At the PET-OMat-S (machine-learned potential) level, tetragonal titanium vanadium oxide (TiVO₄) (space group I4̄m2) (+6.75% shear deformation between [110] and [001]) shows an E_strained − E_unstrained of 6.947 meV per atom and a shearing stress of 2.871 GPa.
According to PBEsol, Ga3AlB2N6 (space group Cm) has an electron effective mass m* of 0.39 m0.
At the LDA (VWN) level, rutile TaO₂ shows a calculated energy gap of 0.00 eV. Experiment gives TaO2 (P42/mnm) a band gap of 0.3 eV (film, spectroscopic ellipsometry).
According to PBEsol, CoNiGeSi (space group Pmmm) has a cell volume per atom of 11.5 Å³/atom.
According to GFN1-xTB (tight binding), wurtzite GaP (space group P6₃mc) has a cell volume per atom of 22.5 Å³/atom. As measured, GaP (F-43m) has a volume of 20.24 Å³/atom (diffraction).
According to PBE, a 2D slab of ordered PbSnI₃.₅Br₀.₅ (+4% in-plane biaxial strain) has an E_strained − E_unstrained of 10.28 meV per atom and a mean in-plane stress (σ_xx + σ_yy)/2 (negative in compression) of 0.652 N/m.
According to WC, a sheet of TiSnS4 (on the lattice of ZrSnS4) has an ionization potential (IP) of 6.61 eV.
At the PBEsol level, a 2D slab of titanium sulfide (TiS₂) (keeping the TiSe₂ lattice) shows a wavenumber of the lowest-lying optical phonon at the Brillouin zone centre (negative if imaginary) of 110.8 cm⁻¹.
According to PET-OMat-S (machine-learned potential), tetragonal Hf₂Au intermetallic (space group I4/mmm) (under biaxial strain of +1.5% in the (001) plane) has a wavenumber of the lowest-lying optical phonon at the Brillouin zone centre (negative if imaginary) of 72.27 cm⁻¹.
At the PET-OMAD-S (machine-learned potential) level, monoclinic Ni₃Al₄ intermetallic (space group C2/m) (under biaxial strain of +2.4% in the (100) plane) shows an E_strained − E_unstrained of 7.004 meV per atom and a direction-averaged in-plane stress σ_ip (positive for tension) of 3.389 GPa.
At the PBEsol level, tetragonal barium bismuth niobium oxide (Ba₂BiNbO₆) (space group I4/m) shows a directional harmonic mean hole mass ⟨1/m_h*⟩⁻¹ of 0.394 m0.
According to SevenNet-l3i5 (machine-learned potential), Heusler TiRu2Al (space group Fm-3m) has a cell volume per atom of 14.2 Å³/atom.
At the PBEsol level, GdP (space group Fm-3m) shows a density of states within about 0.2 eV of the Fermi energy of 0.108 states/eV per atom, a spin polarization near E_F of 36.65 % and a maximum site-projected spin moment of 6.799 μ_B.
According to PBEsol, monoclinic platinum palladium nickel silicide (PtPdNi₂Si₄) (space group Pm) (+1.5% [010] uniaxial strain) has a density of states within about 0.2 eV of the Fermi energy of 0.234 states/eV per atom, an E_strained − E_unstrained of 1.055 meV per atom and a tension-positive uniaxial stress of 1.867 GPa.
At the PBEsol level, monoclinic ordered Cd₀.₆Zn₀.₄S₀.₆Se₀.₄ (space group Cm) (+2.25% shear deformation between [001] and [010]) shows an electron effective mass m* of 0.10 m0.
According to PBE, orthorhombic W₂IrAg intermetallic (space group Pmm2) has a ρ_calc of 17.68 g/cm³, a ⟨d_NN⟩ of 2.781 Å, an a-axis lattice constant of 2.785 Å, a b-axis lattice constant of 4.535 Å, a length of lattice vector c of 4.967 Å and an Ag-site bond length averaged over the 12 nearest neighbours of 2.813 Å.